DFT results

Y2Sn3Sb (Amm2) by r2SCAN+rVV10 => energy of formation -0.76 eV/atom
LaSiH (Cmcm) by HSE => energy of formation -0.81 eV/atom
SrRhBi (P21/c) by r2SCAN+rVV10 => energy of formation -0.62 eV/atom
ScSbS3 (Pnma) by r²SCAN => energy of formation -1.25 eV/atom
BaNi2Cu3 (Cmcm) by r²SCAN => energy of formation 0.01 eV/atom
titanium monoboride (TiB) (Pnma) by r²SCAN => energy of formation -0.90 eV/atom; vs lab value: formation enthalpy -38.3 kcal/mol (298 K, high-temperature equilibrium)
Fe5Ir7 (I-4m2) by r²SCAN => energy of formation -0.08 eV/atom
Ba3P14 (P2_1/c) by r²SCAN => energy of formation -0.63 eV/atom
AgBSe2 (I-42d) by r²SCAN => energy of formation -0.13 eV/atom
CaCd2ZnSe4 (I-42m) by r2SCAN+rVV10 => energy of formation -1.04 eV/atom
Ag2MgGeSe4 (I-4) by HSE => energy of formation -0.58 eV/atom
CuHg2BS4 (I-42m) by r2SCAN+rVV10 => energy of formation -0.28 eV/atom
monoclinic cobalt diarsenide by r²SCAN => energy of formation -0.28 eV/atom; vs lab value: formation enthalpy -0.318 eV/atom
SrCuMg14O16 (Pmmm) by r2SCAN+U => energy of formation -2.81 eV/atom
PdGeTe4 (P2/m) by rev-vdW-DF2 => energy of formation -0.18 eV/atom
Er2Te4O11 (C2/c) by HSE => energy of formation -1.86 eV/atom
TaNbW (Fmm2) by r2SCAN+rVV10 => energy of formation -0.03 eV/atom
Pt5GaP (P4/mmm) by r²SCAN => energy of formation -0.50 eV/atom
Y2ScN3 (P-3m1) by HSE => energy of formation -1.84 eV/atom
AgZn2GaSe4 (I-42m) by r2SCAN+rVV10 => energy of formation -0.66 eV/atom
Ag2HgSnTe4 (I-4) by r²SCAN => energy of formation -0.18 eV/atom
half-Heusler ErNiBi by HSE => energy of formation -0.85 eV/atom
Pt6ZnIn (P4/mmm) by r²SCAN => energy of formation -0.39 eV/atom
Y3Pd4 (R-3) by r²SCAN => energy of formation -0.94 eV/atom; vs lab value: formation enthalpy -650 kJ/mol (give or take 0.038, by direct-synthesis calorimetry)